Calculated properties

In experiments on MgSiO3 (enstatite, Pbca), the Debye temperature is 731 K (298 K, from elastic constants, from room-temperature elastic moduli). Within GGA-PBEsol, MgSiO₃ (magnesium metasilicate) [Cm, No. 8] is found to have a Θ_D (elastic) of 522.2 K.
When VB2 (P6/mmm) is measured, the Debye temperature is 693 K (calorimetric, low-temperature heat capacity). Within r²SCAN, AlB2-type vanadium diboride is found to have a Θ_D (elastic) of 1165 K.
the sodium strontium cadmium antimonide Na₂SrCdSb₂ [Pmc2₁, No. 26] was studied in GGA-PBEsol, where its Θ_D (elastic) equals 196.2 K.
When WP (Pnma) is measured, the Debye temperature is 472 K (single crystal, calorimetric, low-temperature specific heat). Within GGA-PBE, WP [P-6m2] is found to have a Θ_D (elastic) of 458.6 K.